Simulation summary

Formula, Symmetry, Case, Functional, Result, experiment
ordered Hf0.2Ti0.8Te2, No. 164, -, r2SCAN+rVV10, modulus of elasticity in shear 21 GPa; Young's modulus E 51 GPa, -
ThHOCl, R-3m, (0001) surface, "HSE06, as a correction to r2SCAN+rVV10", "HSE06 depth of the valence band maximum below the vacuum level 8.40 eV; EA (HSE06, most stable surface) 3.21 eV", -
MnN, R3m, "(11-20) surface, slab: large", the study of adsorption in HSE06+D4 (starting from r2SCAN's structures), energy change on hydrogen adsorption using the HSE06 hybrid functional with Grimme's D4 dispersion -1.35 eV, -
Mg3Te2Se, No. 9, carbon interstitial defect, r2SCAN+rVV10, binding energy Eb of one inserted C atom -5.10 eV; partial atomic volume of a single added C atom 13.1 Å^3; total magnetic moment of the cell with one extra C atom relative to the pristine cell 2 Bohr magnetons, -
BaAl2O(BO3)2, R32, -, r2SCAN meta-GGA, mean atomic volume 14.9 Å^3/atom, -
Ga8Sb7N, No. 216, -, r2SCAN+rVV10, heat of formation -0.07 eV atom⁻¹, -
Al2SiTe, No. 122, cadmium substitutional on aluminum, "the study of a defect (r2SCAN, against HSE06's band edges)", "defect formation energy for a midgap Fermi level, minimized over the allowed atomic chemical potentials 1.00 eV", -
V3CAs, Cmcm, -, DFT (PBEsol), bulk elastic modulus 209 GPa, -
Ba4LaS5, No. 87, -, r2SCAN+rVV10, magnetic moment per atom 0.00 μB per atom, -
Sc6Co5, Immm, (100) surface, r2SCAN meta-GGA, work function Φ 3.94 eV, -
MgFeTi4O10, No. 38, -, r2SCAN+U, bulk elastic modulus 181 GPa, -
ordered Hf1.5Zr0.5C, No. 166, dilute As dopant, r2SCAN meta-GGA, solution energy of As on the C site -0.87 eV; enthalpy of solution of As substituting for C at the solubility limit 2.44 eV; ΔV per As-for-C substitution 12.5 Å^3, -
tetragonal LaVO4, I41/amd, -, HSE06 hybrid DFT, calculated VBM–CBM gap 4.58 eV, "LaVO4 (monoclinic monazite, P21/c): band gap = 3.4 eV (powder, 300 K, diffuse reflectance)"
MgVO2, R-3m, -, r2SCAN+U, magnetic moment per atom 0.00 μB per atom, -
LaAuO, No. 129, -, r2SCAN meta-GGA, heat of formation -2.40 eV atom⁻¹, -
YBiO4, No. 13, -, HSE06 hybrid DFT, "calculated smallest direct band-gap energy Eg,dir 2.22 eV; calculated band gap with SOC 2.20 eV", -